{"compound": "ZnS", "system": "(10-10) film, about 10 Å thick, with O for the outermost S", "method": "DFT (PBE)", "IP [eV]": 5.68}
{"compound": "β-Si3N4", "space_group": "P6_3/m, hexagonal", "system": "(0001) surface plane, 4.4 Å film", "method": "AM05", "IP [eV]": 5.76}
{"compound": "monoclinic GeSiO4", "space_group": "C2/m, monoclinic", "system": "(100) surface plane, 13.1 Å film", "method": "DFT (PBEsol)", "IP [eV]": 6.40}
{"compound": "Rb2O", "space_group": "R-3m", "system": "(11-20) surface, 10.7 Å film", "method": "DFT (PBE)", "IP [eV]": 2.22}
{"compound": "Ga2Al3As4Sb", "space_group": "R3m", "system": "(11-20) surface, 6.1 Å film", "method": "DFT (PBEsol)", "IP [eV]": 5.13}
{"compound": "hexagonal KHgSb", "space_group": "P6_3/mmc, hexagonal", "system": "(11-20) surface plane, 9.6 Å film", "method": "revPBE+D3(BJ)", "IP [eV]": 3.80}
{"compound": "orthorhombic MgCd3O4", "space_group": "Amm2, orthorhombic", "system": "(010) surface plane, 13.0 Å film", "method": "DFT (PBE)", "IP [eV]": 5.48}
{"compound": "rutile SnO2", "space_group": "P4_2/mnm, tetragonal", "system": "(110) surface plane, 10.1 Å film", "method": "RPBE", "IP [eV]": 7.08, "experimental value": "SnO2 (rutile, P42/mnm): ionisation energy 8.5 eV"}
{"compound": "SnS2", "system": "neutral antisite S on the Sn sublattice in a sheet, 36-atom cell", "method": "hybrid DFT (HSE06)", "IP [eV]": 7.20}
{"compound": "marcasite FeS2", "system": "(010) surface plane, 13.5 Å film", "method": "DFT (PBE)", "remark": "doubtful", "IP [eV]": 5.01}
{"compound": "monoclinic GaAlO3", "space_group": "C2/m", "system": "(100) surface, 5.8 Å film", "method": "DFT-LDA", "IP [eV]": 7.08}
{"compound": "SnSiO4", "space_group": "Cmmm", "system": "(010) surface, 6.5 Å film", "method": "DFT (r2SCAN)", "IP [eV]": 7.84}